DFT (PBE) gives S3 Se5 Ti4 in P3m1 (remark: doubtful: it includes the strain energy of another functional's geometry) a formation enthalpy of -1.18 eV per atom.

DFT (PBEsol) predicts that Co7 Mo4 Nb2 in R3m has a unit-cell edge length a of 4.730 angstrom, a lattice parameter c of 25.31 angstrom, a ρ of 9.979 g/cm^3 and a ⟨dNN⟩ of 2.457 angstrom.

PET-OMat-S (machine-learned potential) predicts that MnFe2 in C2/m has a formation enthalpy of 0.04 eV per atom.

DFT (PBEsol) predicts that Ag2 Ga1 Li1 in Fm-3m (in the LiAg2Al lattice) has a lowest zone-center optical phonon frequency (negative if imaginary) of 103.7 cm⁻¹.

AM05 gives cubic SrTiO3 in Pm-3m (biaxial ε∥ = -4.5%, (111) plane) an effective mass of electrons of 0.48 m₀. In experiments on SrTiO3 (Pm-3m), the electron mass is 1.8 mₑ (roughly, a density-of-states mass, at light doping, below 9 K, from the electronic specific heat, on Nb-doped single crystals).

r2SCAN meta-GGA gives Mg2 O6 Si1 Ti1 in R-3 (R-3 ordering, 0% unlike pairs) a volume of 9.5 Å³ per atom.

DFT (PBE) predicts that L12 TaIr3 has a formation enthalpy of -0.68 eV per atom.

rev-vdW-DF2 gives O3 Pb2 S1 Sr2 in Fmm2 (+1.6% equibiaxial strain in (001), other strain components zero) a strain energy of 3.873 meV/atom and a mean biaxial stress (tension positive) of 1.981 GPa.

DFT (PBE) gives ScAlSi2O7 in C2 a formation enthalpy of -3.00 eV per atom.

r2SCAN meta-GGA gives MgZn3O4 in Cm a volume of 11.9 Å³ per atom.

PBEsol+SOC gives Rh1 Ru3 in Pm-3m (biaxial ε∥ = +3%, (110) plane) a density of states within about 0.2 eV of the Fermi energy of 1.036 states/eV per atom and a mean carrier speed at the Fermi energy of 5.681 10⁵ m/s.

HSE06@PBE gives C4 Cd1 N4 S4 Zn1 in I-4 a computed bandgap energy of 4.78 eV.

r2SCAN meta-GGA gives Pd in Fm-3m a volume of 15.0 Å³ per atom. In experiments on it, the volume is 14.71 Å³/atom (diffraction).

HSE06 hybrid DFT gives Ag1 F6 Rb2 Ti1 in Fm-3m a maximum local spin moment of 0.929 Bohr magnetons.

r2SCAN meta-GGA gives Cd2 Ni2 O9 Ta2 in P-3c1 a maximum local spin moment of 1.690 Bohr magnetons.

DFT (PBEsol) gives Nb1 Si4 W1 in P21/m (biaxial ε∥ = +2.4%, (001) plane) a density of states within about 0.4 eV of the Fermi energy of 0.271 states/eV per atom, a strain energy of 24.60 meV/atom and a mean biaxial stress (tension positive) of 11.41 GPa.

DFT (PBE) gives HfTa4C5 in R-3m a density of states within about 0.2 eV of the Fermi energy of 0.274 states/eV per atom.

r2SCAN meta-GGA gives cubic diamond (C) (at 6 gigapascals) a computed Eg (direct) of 5.884 eV. Experimentally, C (diamond, Fd-3m) at ambient pressure has a smallest direct gap of 7.3 eV (Γ25'v to Γ15c).

DFT (PBE) gives Ge2 Ni1 Pt3 Si2 in Pm (+2.4% equibiaxial strain in (001), other strain components zero) a computed bandgap energy of 0.00 eV.

r2SCAN meta-GGA gives Bi1 Cu6 In1 in Pmm2 a volume of 14.9 Å³ per atom.

DFT (PBE) predicts that O2 W1 in P42/mnm (in the PbO2 lattice) has a computed bandgap energy of 0.00 eV.

rigid-ion Morse (force field) gives Mg2SiO4 in P-3m1 (+2% uniaxial strain along [0001]) a lowest zone-center optical phonon frequency (negative if imaginary) of 100.0 cm⁻¹.

WC predicts that As2 O8 Si1 Te1 in Pm has an effective mass of electrons of 0.83 m₀.

DFT (PBE) predicts that spinel CoGa2O4 (uniaxial strain ε = +2% along [110]) has a magnetization M of 0.00 Bohr magnetons per atom.

MACE-MPA-0 (machine-learned potential) gives a 2D sheet of Bi2 Ge1 S2 Te2 (biaxially strained in plane by +1%) a strain energy of 1.204 meV/atom and a mean in-plane 2D stress (positive = tensile) of 0.863 N/m.

DFT (PBEsol) predicts that Na2SrV4O12 in P4/nbm (+1.5% uniaxial strain along [110]) has a strain averaged over the two transverse directions of -0.444 %.

DFT (PBEsol) gives C1 N3 Nb4 in Pm-3m a volume of 10.6 Å³ per atom.

DFT-LDA predicts that Ga2 Ge2 Te5 in P-3m1 (biaxial ε∥ = -1%, (0001) plane) has a mean biaxial stress (tension positive) of -0.957 GPa.

HSE06 hybrid DFT gives a 2D sheet of F1 Rb1 a computed Eg (direct) of 6.284 eV.

DFT (PBEsol) gives a 2D sheet of O6 Sn5 Zn1 a ⟨dNN⟩ of 2.125 angstrom, a thickness between the outermost atoms of 2.514 angstrom, a unit-cell edge length a of 3.969 angstrom, a b-axis lattice constant of 10.93 angstrom and a mean Zn-site bond distance (CN = 4) of 1.994 angstrom.

DFT (PBEsol) predicts that Cd4 Hg1 S5 in P3m1 (P3m1 ordering, 20% unlike pairs) has a formation enthalpy of -0.53 eV per atom.

SevenNet-l3i5 (machine-learned potential) gives Fe3 Pb1 Sn1 in R-3m a shear modulus (VRH average) of 32.01 GPa, a Hill Young's modulus EH of 85.83 GPa, a C11 of 152.8 GPa, a C12 of 82.49 GPa, a C13 of 51.39 GPa and a C33 of 138.3 GPa.